Within HSE06, tetragonal SrHfO3 (space group I4/mcm) (+2% biaxial strain in the (001) plane) is found to have a theoretical E_g (direct) of 5.670 eV. Experimentally, SrHfO3 (Pnma) has a band gap of 6.1 eV (film, spectroscopic ellipsometry).